1. Tm₃Cu₄Ge₄ (Immm): r²SCAN volume per atom 17 Å³/atom; vs measured: volume 17.05 Å³/atom (diffraction)
2. SrMgSi (Pnma): LAK volume per atom 25 Å³/atom
3. LaThCo₄ (R3m): r²SCAN volume per atom 16 Å³/atom
4. TaNiPt₂ (I4/mmm): r²SCAN volume per atom 14 Å³/atom
5. FeV₂O₆ (C2/c): r²SCAN+U volume per atom 14 Å³/atom
6. Ti₂Ni₃Zn (P-3m1): PBEsol volume per atom 13 Å³/atom
7. Zr₂Ni₁₇ (R-3m): r²SCAN volume per atom 12 Å³/atom
8. GaV3O9 (C2/c): r²SCAN volume per atom 15 Å³/atom